Relaxed structures from a DFT study of InGaZnO4 (R3m) with Pb on 11.1% of the Ga sites (1.4×10²¹ cm⁻³); crystal with Ga and Zn in separate layers, periodic array of neutral dopants, at the undoped r2SCAN lattice

They can include metastable forms, forms that only their symmetry keeps from distorting, and reference structures, such as a clean host or a free molecule. Many lattices were held, and may come from another functional.

A doped cell (8 Ga, 9 In, 36 O, 1 Pb and 9 Zn atoms, net moment 0.9 μB), relaxed in r2SCAN on the undoped crystal's lattice:
63
Lattice="-4.966 8.6013 0 9.932 0 0 4.966 -0.9557 -8.5883" pbc="T T T"
O 8.276 6.689 -8.349
O 4.958 0.985 -8.053
O 11.592 0.985 -8.053
O 1.668 6.67 -8.053
O 4.952 6.671 -8.052
O 8.275 0.967 -8.024
O 3.309 3.82 -8.036
O 6.596 3.813 -8.047
O 9.955 3.813 -8.047
Ga 4.98 1.017 -6.062
Ga 8.275 0.958 -6.06
Ga 11.57 1.016 -6.061
O 3.309 1.921 -6.093
O 6.624 1.91 -6.065
O 9.927 1.909 -6.064
Ga 3.309 3.822 -6.065
Ga 6.579 3.78 -6.064
Ga 9.971 3.78 -6.063
O 8.275 4.531 -6.107
O 1.661 4.777 -6.079
O 4.957 4.777 -6.08
Ga 1.714 6.679 -6.055
Ga 4.906 6.678 -6.057
Pb 8.277 6.692 -6.131
O 3.31 7.653 -6.092
O 0.218 7.774 -6.108
O 6.404 7.773 -6.108
O 8.275 0.946 -4.116
O 1.676 0.964 -4.105
O 4.941 0.964 -4.104
O 0.008 3.835 -4.102
O 3.308 3.815 -4.122
O 6.61 3.835 -4.102
O 1.659 6.682 -4.095
O 4.959 6.682 -4.096
O -1.656 6.689 -3.949
In 6.613 1.919 -3.067
In 9.937 1.918 -3.068
In 3.309 1.916 -3.03
In 1.655 4.773 -3.045
In 4.962 4.773 -3.045
In 8.275 4.754 -2.977
In 3.309 7.641 -3.014
In 0.014 7.659 -2.988
In 6.604 7.658 -2.99
O 3.309 0.022 -1.956
O 6.613 0.028 -2.002
O 9.937 0.028 -2.003
O 8.275 2.846 -1.991
O 1.653 2.867 -1.984
O 4.965 2.867 -1.984
O 0.015 5.724 -1.968
O 3.309 5.705 -2.003
O 6.602 5.724 -1.969
Zn 0.07 0.047 -0.051
Zn 6.55 0.048 -0.05
Zn 3.309 5.646 -0.057
Zn 3.31 0.007 -0.001
Zn 1.655 2.868 -0.028
Zn 4.964 2.868 -0.028
Zn 8.275 2.874 -0.027
Zn -0.008 5.727 -0.015
Zn 6.625 5.727 -0.016
